Calculated properties

Experimentally, HoNi2B2C (I4/mmm) has a saturation moment per atom of 1.667 μB (single crystal, in a saturating field, 2 K, SQUID magnetisation). At the r2SCAN meta-GGA level, HoNi2B2C [I4/mmm] shows a total magnetic moment per atom of 0.63 μB/atom.
According to DFT (PBEsol), the NiRh₂ (001) surface [Pmmn] (film 15.5 angstroms in thickness) has a total magnetic moment per atom of 0.26 μB/atom.
At the HSE06 hybrid DFT level, the CoMg₄ (001) surface [C2/c] (film 11.7 angstroms in thickness) shows a total magnetic moment per atom of 0.31 μB/atom.
According to DFT (PBEsol), the NiSc₅Mg₄ (101) surface [P4/mmm] (film 12.6 angstroms in thickness) (remark: doubtful) has a total magnetic moment per atom of 0.08 μB/atom.
According to HISS, the (010) surface of GdTaO4 [P2/c] (16.4 Å film) has a total magnetic moment per atom of 1.17 μB/atom.
At the DFT (PBEsol) level, the FeZrSb (112̄0) surface [P6₃mc] (film 10.8 angstroms in thickness) (remark: doubtful) shows a total magnetic moment per atom of 0.30 μB/atom.
According to HSE06+D3(BJ), VZr₂Hf₂Se₁₀ [C2/m] has a total magnetic moment per atom of 0.09 μB/atom.
At the WC level, the In₂NiDy (001) surface [Cmcm] (film 3.7 angstroms in thickness) shows a total magnetic moment per atom of 1.14 μB/atom.
At the DFT-LDA level, the Heusler SnCo₂Ti (110) surface [Fm3̄m] (film 4.2 angstroms in thickness) shows a total magnetic moment per atom of 0.00 μB/atom.
According to DFT-LDA, CrMgRbCsH₆ [P3m1] has a total magnetic moment per atom of 0.20 μB/atom.
At the r2SCAN meta-GGA level, a thin (010)-oriented layer of Cu₅Pd₆Ta (film thickness ca. 12 Å, Miller indices {110} in the underlying tetragonal lattice, Ni substitution at the outermost Cu positions) shows a total magnetic moment per atom of 0.11 μB/atom.
According to BLYP, ZrTi₂CrN₄ [R3m] has a total magnetic moment per atom of 0.26 μB/atom.